First-principles data

1T-SiTe$_2$ / vdW-DF3-opt1 (remark: doubtful) / D(E) averaged from about 0.4 eV below to about 0.4 eV above E$_F$: 0.441 states/eV per atom
Mn3 Nb2 Rh1 (P6$_3$/mmc), copper dopant on a rhodium site, 1/6 substitution / HSE06 / D(E) averaged from about 0.4 eV below to about 0.4 eV above E$_F$: 0.604 states/eV per atom
Ga7Te10 (R32) / HSE06 / length of lattice vector a: 14.63 angstrom / c-axis lattice parameter: 18.04 angstrom [experimental value: a = 14.323, c = 17.855 Å (diffraction)]
Zr3AlC2 MAX phase (P63/mmc) / LDA / D(E) averaged from about 0.4 eV below to about 0.4 eV above E$_F$: 0.330 states/eV per atom